First-principles data

Q: What does HSE06 give for orthorhombic MoNb₂O₈ (space group Cmm2) ((001)-plane biaxial strain: +2%)?
A: The unit cell dimension a is 3.834 Å, the lattice parameter b is 20.89 Å, the lattice constant c is 3.920 Å, the theoretical density is 4.334 g/cm3, the average nearest-neighbor distance is 1.844 Å and the minimum distance from O to its nearest neighbors is 1.693 Å.

Q: What does r2SCAN give for trigonal Co₈NbTaW₂ (space group P3m1) (uniaxial [11̄00] strain of -3%)?
A: The unit cell dimension a is 4.580 Å, the lattice constant c is 7.694 Å, the theoretical density is 12.97 g/cm3, the average nearest-neighbor distance is 2.407 Å, the minimum distance from Ta to its nearest neighbors is 2.631 Å and the longest Ta–X distance (X = first-shell neighbor) is 2.893 Å.

Task: estimate the r2SCAN+D3(BJ) result for monoclinic C₁₀H₆O₆ (space group C2/c) (at a pressure of 4.5 GPa).
Answer: unit cell dimension a 12.11 Å, lattice parameter b 6.334 Å, lattice constant c 9.632 Å, theoretical density 2.027 g/cm3, average nearest-neighbor distance 1.172 Å and minimum distance from O to its nearest neighbors 1.019 Å
When C10H6O6 (C2/c) is measured, a = 13.226, b = 6.747, c = 10.358 Å (296 K, X-ray diffraction, on the paper's own axes).

Task: estimate the HSE06 result for orthorhombic AlPd₂SbTi₂ (space group Ama2) (at a pressure of 2.5 GPa).
Answer: unit cell dimension a 8.487 Å, lattice parameter b 8.517 Å, lattice constant c 12.03 Å, theoretical density 6.988 g/cm3, average nearest-neighbor distance 2.550 Å and mean Al-site bond distance (CN = 4) 2.571 Å

Task: estimate the r2SCAN result for Ti5C2N3 (space group Immm) (+3% biaxial strain in the (001) plane).
Answer: unit cell dimension a 3.110 Å, lattice parameter b 4.396 Å, lattice constant c 14.90 Å, theoretical density 4.979 g/cm3, average nearest-neighbor distance 2.138 Å and minimum distance from Ti to its nearest neighbors 2.127 Å

Task: estimate the r2SCAN result for rhombohedral Co₇CuNb₃Ti (space group R3m) (uniaxial [112̄0] strain of -1.5%).
Answer: unit cell dimension a 4.734 Å, lattice constant c 23.10 Å, theoretical density 9.008 g/cm3, average nearest-neighbor distance 2.431 Å, minimum distance from Ti to its nearest neighbors 2.629 Å and longest Ti–X distance (X = first-shell neighbor) 2.889 Å

Task: estimate the PBEsol result for orthorhombic Co₄Ni (space group Immm).
Answer: unit cell dimension a 2.436 Å, lattice parameter b 3.485 Å, lattice constant c 12.20 Å, theoretical density 9.439 g/cm3, average nearest-neighbor distance 2.428 Å and minimum distance from Ni to its nearest neighbors 2.436 Å

Q: What does r2SCAN give for orthorhombic As₃B₂In₂Sb (space group Fmm2)?
A: The unit cell dimension a is 7.638 Å, the lattice parameter b is 7.722 Å, the lattice constant c is 11.75 Å, the theoretical density is 5.728 g/cm3, the average nearest-neighbor distance is 2.303 Å and the minimum distance from B to its nearest neighbors is 2.145 Å.

Q: What does HSE06 give for monoclinic LiO₆RuY₂ (space group C2/m) (at a pressure of 10 GPa)?
A: The unit cell dimension a is 9.299 Å, the lattice parameter b is 5.202 Å, the lattice constant c is 5.320 Å, the theoretical density is 6.039 g/cm3, the average nearest-neighbor distance is 1.966 Å and the minimum distance from O to its nearest neighbors is 1.907 Å.

Task: estimate the PBEsol result for tetragonal Co₂Fe₃ (space group I4/mmm).
Answer: unit cell dimension a 2.790 Å, lattice constant c 14.06 Å, theoretical density 8.658 g/cm3 and average nearest-neighbor distance 2.411 Å

Q: What does r2SCAN give for orthorhombic Ag₂Se₃ (space group Immm)?
A: The unit cell dimension a is 2.970 Å, the lattice parameter b is 8.508 Å, the lattice constant c is 8.978 Å, the theoretical density is 6.625 g/cm3 and the average nearest-neighbor distance is 2.647 Å.

Task: estimate the r2SCAN result for mawsonite (Cu₆Fe₂S₈Sn) ((001)-plane biaxial strain: +3%) (remark: not the ground state).
Answer: unit cell dimension a 7.820 Å, lattice constant c 5.116 Å, theoretical density 4.608 g/cm3, average nearest-neighbor distance 2.316 Å, minimum distance from Fe to its nearest neighbors 2.319 Å and longest Fe–X distance (X = first-shell neighbor) 2.328 Å
Experimentally, unstrained Cu6Fe2S8Sn (mawsonite, P-4m2) has a density of 4.65 g/cm³ (calculated from X-ray cell). Experimentally, unstrained Cu6Fe2S8Sn (P-4m2) has a = 7.603, c = 5.358 Å (diffraction).